compound & symmetry & functional & energy of formation [eV/atom] & lab value \\
\hline
cubic Cs1 F6 Ga1 Tl2 & F$\bar{4}$3m, no. 216 & HSE & -2.5 & - \\
Sr2La2Ni2O7 & C2/m & r2SCAN+U & -2.7 & - \\
spinel LiCrGeO$_{4}$ & Imma, no. 74 & r²SCAN & -2.2 & - \\
triclinic Mo2 Ru1 Se4 & P$\bar{1}$, no. 2 & r²SCAN & -0.7 & - \\
cubic Ba2 Eu1 Mo1 O6 & Fm$\bar{3}$m, no. 225 & r²SCAN & -2.9 & - \\
Ca2PdN2 & Immm & HSEsol & -0.6 & - \\
3R-cuprous chromite & - & r2SCAN+U & -1.7 & formation enthalpy -670.8 kJ/mol (delafossite 3R, powder, 298 K, third-law analysis of literature emf data with measured heat capacity) \\
monoclinic Au1 K1 Te4 & P2/c, no. 13 & r2SCAN+rVV10 & -0.3 & - \\
tetragonal Ba2 Mo1 O4 & I4/mmm, no. 139 & r2SCAN+U & -2.7 & - \\
KLi6AsSe2 & R-3m & r²SCAN & -1.1 & - \\
tetragonal ZrGeO$_{4}$ (zirconium germanate) & I4$_{1}$/amd, no. 141 & GGA-PBE & -2.5 & - \\
tetragonal Al1 B3 Mo4 & I4/mcm, no. 140 & GGA-PBE & -0.4 & - \\
PbHfSe3 & P21/m & r2SCAN+rVV10 & -1.1 & - \\
tetragonal Li$_{3}$VO$_{4}$ (lithium orthovanadate) & I$\bar{4}$2m, no. 121 & r²SCAN & -2.5 & - \\
orthorhombic Au4 Br3 Cl1 & Imm2, no. 44 & r2SCAN+D4 & -0.2 & - \\
cubic EuBr$_{2}$ (europium(II) bromide) & Fm$\bar{3}$m, no. 225 & r2SCAN+rVV10 & -2.3 & EuBr2 (tetragonal, P4/n): formation enthalpy -745 kJ/mol \\
cubic Ba3 Ge20 In3 & Pm$\bar{3}$n, no. 223 & GGA-PBEsol & -0.2 & - \\
LiCl & P63/mmc & r2SCAN0 & -2.1 & LiCl (cubic, Fm-3m): formation enthalpy -408.8 kJ/mol (298 K) \\
ThAu2 & P6/mmm & r²SCAN & -0.8 & - \\
VP2O7 & P21/c & r2SCAN+U & -2.4 & - \\
trigonal Ca1 Cu2 S2 & P$\bar{3}$m1, no. 164 & r2SCAN+rVV10 & -1.1 & - \\
orthorhombic Cr1 Mo2 O8 Tl1 & Pnma, no. 62 & r2SCAN+U & -1.9 & - \\
cubic Co4 Sc1 Zr3 & Im$\bar{3}$m, no. 229 & r²SCAN & -0.3 & - \\
Sr4N2Te & R-3m & r2SCAN+rVV10 & -1.0 & - \\
triclinic Cs6 Ni2 O7 & P$\bar{1}$, no. 2 & r2SCAN+rVV10 & -1.3 & - \\
orthorhombic Cr5 Ir2 Si1 & Pmm2, no. 25 & GGA-PBE & -0.2 & - \\
Co3CuN & Pm-3m & r²SCAN & 0.0 & - \\
CoFeVO5 & C2/c & r²SCAN & -1.9 & - \\
double perovskite Ca$_{2}$TiSiO$_{6}$ & - & r²SCAN & -3.3 & - \\
LiScF4 & I41/a & r²SCAN & -3.9 & - \\
Zn(ClO4)2 & R-3 & r2SCAN+rVV10 & -0.3 & Zn(ClO4)2 (phase not stated): formation enthalpy -247.86 kJ/mol (298 K, solution calorimetry) \\
hexagonal Au2 Mg1 Pb1 & P6$_{3}$/mmc, no. 194 & r²SCAN & -0.3 & - \\